DFT results

Compound & Space group & System & Theory & Remark & Result & experimental value \\
\hline
Laves phase CsBi2 & Fd-3m & Pb dopant on a Bi site, on 1 of 16 sublattice sites & DFT-r2SCAN & doubtful & average DOS within approximately ±0.4 eV of the Fermi level 0.342 states/eV per atom & - \\
orthorhombic ZrTaIr2Si2 & Pmn21 & neutral Si antisite on the Ir site (site 2 of 2), 24-atom supercell & DFT-PBE & - & average DOS within approximately ±0.4 eV of the Fermi level 0.415 states/eV per atom & - \\
tetragonal PtCoNi6 & P4/mmm & - & BLYP & - & average DOS within approximately ±0.4 eV of the Fermi level 1.465 states/eV per atom; degree of spin polarisation around EF -60.19 %; largest atomic spin magnetic moment 1.782 μ_B & - \\
orthorhombic PbSnTe2 & Pmma & In dopant on a Pb site, In doping level: 25% & DFT-PBEsol & - & average DOS within approximately ±0.4 eV of the Fermi level 0.225 states/eV per atom & - \\
monoclinic In2AlN2As & Pm & Se dopant on a N site (site 1 of 4), Se doping level: 12.5% & DFT-PBEsol & - & average DOS within approximately ±0.4 eV of the Fermi level 0.137 states/eV per atom & - \\
hexagonal tungsten phosphide & P-6m2 & - & DFT-PBE & - & average DOS within approximately ±0.4 eV of the Fermi level 0.368 states/eV per atom & - \\
trigonal TaW3S4Se4 & P3m1 & - & DFT-PBEsol & - & average DOS within approximately ±0.4 eV of the Fermi level 0.183 states/eV per atom & - \\
Ta2NbC3 & P-3m1 & neutral N interstitial, 24-atom cell & r²SCAN+SOC & - & average DOS within approximately ±0.4 eV of the Fermi level 0.299 states/eV per atom & - \\
rhombohedral RuAg & R-3m & - & DFT-PBE & - & average DOS within approximately ±0.4 eV of the Fermi level 1.255 states/eV per atom & - \\
monoclinic Ge7C & C2/m & - & r²SCAN+rVV10 & - & average DOS within approximately ±0.4 eV of the Fermi level 0.084 states/eV per atom & - \\
hexagonal NbW2MoS8 & P-6m2 & - & optB88-vdW & doubtful & average DOS within approximately ±0.4 eV of the Fermi level 0.190 states/eV per atom & - \\
tetragonal Sr2HfRuO6 & I4/m & N dopant on an O site (4-fold site), N doping level: 16.7% & DFT-PBEsol & - & average DOS within approximately ±0.4 eV of the Fermi level 0.421 states/eV per atom; degree of spin polarisation around EF 10.24 %; total magnetic moment per cell 1.39 μ_B; largest atomic spin magnetic moment 0.767 μ_B & - \\
C15 TiCo2 & - & - & DFT-r2SCAN & - & average DOS within approximately ±0.4 eV of the Fermi level 1.326 states/eV per atom & - \\
MoN & P63/mmc & - & DFT-r2SCAN & doubtful: the average over energy may be far from the value at the Fermi level itself, and can even change the other way & average DOS within approximately ±0.4 eV of the Fermi level 0.392 states/eV per atom & - \\
tetragonal Ti4NiAl11 & P4mm & - & DFT-PBE & - & average DOS within approximately ±0.4 eV of the Fermi level 0.521 states/eV per atom; degree of spin polarisation around EF -2.43 %; largest atomic spin magnetic moment 0.318 μ_B & - \\
Co & Fm-3m & - & revPBE & - & average DOS within approximately ±0.4 eV of the Fermi level 1.076 states/eV per atom; degree of spin polarisation around EF -70.49 %; largest atomic spin magnetic moment 1.677 μ_B & Co (cubic close-packed (fcc), nanocrystalline, Fm-3m): ordered moment = 1.8 μB (film, 21.6 nm, for Co, 300 K, SQUID magnetometry) \\
trigonal ZnAl2 & P-3m1 & Cd dopant on an Al site (next to 12 Al), on 1 of 16 sublattice sites & PBE+D3 & - & average DOS within approximately ±0.4 eV of the Fermi level 0.372 states/eV per atom & - \\
monoclinic CuAl7 & P2/m & neutral C interstitial, 32-atom supercell & DFT-r2SCAN & - & average DOS within approximately ±0.4 eV of the Fermi level 0.360 states/eV per atom & - \\
hexagonal ZrOs2 & P63/mmc & - & DFT-r2SCAN & - & average DOS within approximately ±0.4 eV of the Fermi level 0.853 states/eV per atom & - \\
orthorhombic HfTiN & Cmmm & neutral N vacancy (next to 2 Hf and 4 Ti), 24-atom supercell & DFT-PBEsol & - & average DOS within approximately ±0.4 eV of the Fermi level 0.576 states/eV per atom & - \\
Ag6AlBi & Pmm2 & Mg substituting for Al, 1 in 4 & DFT-PBE & - & average DOS within approximately ±0.4 eV of the Fermi level 0.278 states/eV per atom & - \\
MoSi4C5 & P3m1 & Sb substituting for Si (site 4 of 4), 1 in 16 & rVV10 & - & average DOS within approximately ±0.4 eV of the Fermi level 0.230 states/eV per atom & - \\
NbW3S8 & Pmm2 & neutral W vacancy (site 2 of 3), 24-atom cell & PBE+D3(BJ) & - & average DOS within approximately ±0.4 eV of the Fermi level 0.242 states/eV per atom & - \\
cubic Pd3Ga7 & Im-3m & neutral Ga antisite on the Pd site, 40-atom supercell & DFT-PBEsol & - & average DOS within approximately ±0.4 eV of the Fermi level 0.214 states/eV per atom & - \\
trigonal Ga3Al3N3As2P & P31m & Zn dopant on a Ga site (3-fold site), on 1 of 9 sublattice sites & r²SCAN+D4 & - & average DOS within approximately ±0.4 eV of the Fermi level 0.123 states/eV per atom & - \\
TaTi3Si4 & Pmmm & - & WC+SOC & - & average DOS within approximately ±0.4 eV of the Fermi level 0.600 states/eV per atom & - \\
tetragonal Ti4Nb3Al9 & P4/mmm & Hf dopant on a Ti site (site 2 of 3), on 1 of 8 sublattice sites & r²SCAN+rVV10 & - & average DOS within approximately ±0.4 eV of the Fermi level 0.567 states/eV per atom & - \\
Zr2As3Se & P4mm & - & DFT-PBE & - & average DOS within approximately ±0.4 eV of the Fermi level 0.251 states/eV per atom & - \\
rhombohedral Ta3WMo3 & R3m & -2.25% biaxial strain in the (0001) plane & DFT (LDA) & - & average DOS within approximately ±0.4 eV of the Fermi level 0.491 states/eV per atom & - \\
SrNi2As2 & Fmmm & - & PBE+D2 & - & average DOS within approximately ±0.4 eV of the Fermi level 0.653 states/eV per atom & - \\
cubic niobium monocarbide & F-43m & neutral C vacancy, 32-atom supercell & DFT-PBE & - & average DOS within approximately ±0.4 eV of the Fermi level 0.543 states/eV per atom & - \\
V2H & I41/amd & - & DFT-PBE & - & average DOS within approximately ±0.4 eV of the Fermi level 0.691 states/eV per atom & - \\